Computed values

At the HSE06@PBE level, the (100) surface of In2AlP2As (Imm2) (8.3 Å film) shows a theoretical energy gap of 2.11 eV. According to r2SCAN+rVV10, NbTiSi4 (010) (P21/m, No. 11) (3.6 Å thick) has a mean density of states in a window of roughly ±0.2 eV centred on EF of 0.559 states/eV per atom. At the MACE-MPA-0 (machine-learned potential) level, O substituting for N (site 2 of 6) in InScN2 (Cm) (1 in 18) shows a substitution energy of -2.87 eV. At the LDA level, chalcopyrite CdSiAs2 (110) (8.5 Å thick) shows a theoretical direct gap Eg,dir of 0.852 eV. Experimentally, bulk CdSiAs2 (chalcopyrite, I-42d) has a band gap of 1.55 eV (298 K, direct). According to LDA, NbTaAsP (010) (Imm2, No. 44) (5.1 Å thick) (remark: doubtful: the cell's symmetry or starting geometry may have kept it from a lower structure) has a mean density of states in a window of roughly ±0.2 eV centred on EF of 0.902 states/eV per atom. At the PET-OMAD-S (machine-learned potential) level, a neutral Sn vacancy defect (VSn) in ordered Sn0.25Si0.25Ge0.5 (R3m, No. 160) (vs. pure elements, 28 atoms/cell) shows an energy of formation of 1.66 eV. According to optB88-vdW, O substituting for N (next to 4 Hf and 2 Ti) in Hf3TiN4 (Pm-3m) (1 in 16) (remark: doubtful: it includes the strain energy of another functional's geometry) has a substitution energy of -1.52 eV. At the PBE level, Zn substituting for Mn in NaMnAs (P4/nmm) (1 in 8) shows a total magnetic moment per cell of 5 μ_B and a maximum local spin moment of 3.554 μ_B. According to rVV10, an As dopant on a Te site (AsTe) (next to 3 W) in ordered W0.5Mo0.5Te2 (P-6m2, No. 187) (site fraction 1/16) has a lattice parameter a of 3.595 angstrom, a c-axis lattice parameter of 14.01 angstrom, an average distance from the dopant site to its 3 nearest neighbors of 2.566 angstrom and a change in average atomic volume of -1.765 %. At the PBE level, a H dopant on a N site (HN) in NbTaCN (P3m1, No. 156) (x_H = 25%) shows a lattice parameter a of 3.003 angstrom, a c-axis lattice parameter of 5.792 angstrom, an average distance from the dopant site to its 6 nearest neighbors of 2.304 angstrom and a change in average atomic volume of 0.560 %. At the PBE level, MnP-type PtSi (001) (9.0 Å thick) shows a nearest-neighbor distance averaged over all atoms of 2.414 angstrom, a distance between the top and bottom atomic planes of the slab of 8.019 angstrom and a shortest nearest-neighbor distance of 2.382 angstrom. At the PBEsol level, NiTiSi2 (100) (Pmn21, No. 31) (3.8 Å thick) shows a nearest-neighbor distance averaged over all atoms of 2.356 angstrom, a distance between the top and bottom atomic planes of the slab of 2.259 angstrom and a shortest nearest-neighbor distance of 2.270 angstrom. At the r2SCAN level, Cd3ZnSeTe3 (R3m) shows a lattice parameter a of 4.481 angstrom and a c-axis lattice parameter of 44.06 angstrom. At the PBE+D3(BJ) level, AlGaO3 (100) (Pmn21, No. 31) (6.1 Å thick) (remark: doubtful: the cells may differ in a second way, such as a distortion that only some of them made, so their differences needn't come from the stated change) shows a theoretical energy gap of 2.84 eV. As measured, AlGaO3 (alloy, R-3c) has a band gap of 6.45 eV (film, XPS energy-loss onset). At the r2SCAN level, the (11-20) surface of Ga2NAs (R3m) (7.3 Å film) (remark: doubtful: it includes the strain energy of another functional's geometry) shows a surface formation energy of 0.28 J m⁻². At the PBE level, MoWGeSi3 (010) (Amm2, No. 38) (4.6 Å thick) shows a nearest-neighbor distance averaged over all atoms of 2.550 angstrom, a distance between the top and bottom atomic planes of the slab of 2.942 angstrom and a shortest nearest-neighbor distance of 2.515 angstrom. According to r2SCAN, ordered PbTe0.25Se0.75 (C2/m, No. 12) has an atomic volume of 30.8 Å³ per atom. According to PBE+D3(BJ), an ultrathin sheet of Sb2SSeTe (R3m, No. 160) (2 layers thick) has a theoretical direct gap Eg,dir of 0.493 eV. According to r2SCAN+rVV10, Al2PSb (R3m) (remark: doubtful: it includes the strain energy of another functional's geometry) has an E_f of -0.38 eV per atom. At the PBEsol level, Nb3AsP2 (C2, No. 5) shows an E_f of -0.95 eV per atom. According to rev-vdW-DF2, a film, in (10-10) orientation, of Zn (approximately 11 Å thick, with Pb on the outermost Zn sites) has a mean density of states in a window of roughly ±0.2 eV centred on EF of 0.328 states/eV per atom. According to PBEsol, TaWSTe3 (Pm, No. 6) has an E_f of -0.36 eV per atom. At the PBEsol level, a neutral P-on-In antisite in InBP2 (R3m) (28-atom cell) shows a mean radial displacement of the defect's first coordination shell (positive outward) of -0.047 angstrom and a displacement d_max of the most displaced host atom of 0.168 angstrom. At the PET-OMat-S (machine-learned potential) level, CuTh2 (I4/mcm, No. 140) shows a shear modulus (VRH average) of 17.66 GPa, an E_VRH of 48.60 GPa, a single-crystal elastic constant C11 of 85.97 GPa, a single-crystal elastic constant C12 of 67.07 GPa, a single-crystal elastic constant C13 of 50.23 GPa and a single-crystal elastic constant C33 of 83.94 GPa. According to HSE06@PBE, TaYO4 (I-4m2, No. 119) has a theoretical direct gap Eg,dir of 4.854 eV. In the lab, TaYO4 (C2/c) shows a band gap of 5.0 eV (transmittance). At the r2SCAN level, a neutral F interstitial in zinc-blende SiGe (F-43m) (32-atom cell, Ge-rich) shows an energy of formation of -1.23 eV. According to MACE-MPA-0 (machine-learned potential), a neutral O vacancy defect (VO) in TaBaSbO6 (P312, No. 149) (vs. pure elements, 27 atoms/cell) has an energy of formation of 3.63 eV. According to PET-OMat-S (machine-learned potential), the (110) surface of SnGeSe2 (Cmc21) (8.3 Å film) has a surface formation energy of 0.17 J m⁻². According to r2SCAN, a Pb dopant on an Al site (PbAl) (site 2 of 3) in ordered Ga0.5Al0.5P (P3m1, No. 156) (site fraction 1/9) has a substitution energy of 2.76 eV. At the PBEsol level, a neutral Al vacancy defect (VAl) (3-fold site) in Al2Ga2N3As (Pm, No. 6) (vs. pure elements, 32 atoms/cell) shows an energy of formation of 2.86 eV. At the PBE+D3(BJ) level, a neutral Ge vacancy defect (VGe) in ordered Ge0.25Sn0.75 (P2/m, No. 10) (32-atom simulation cell) shows a mean density of states in a window of roughly ±0.4 eV centred on EF of 0.229 states/eV per atom. According to RPBE, a neutral Te-on-Ge antisite (TeGe) in a sheet of GaGeTe (vs. pure elements, 24 atoms/cell) (remark: doubtful: it includes the strain energy of another functional's geometry) has an energy of formation of 1.41 eV.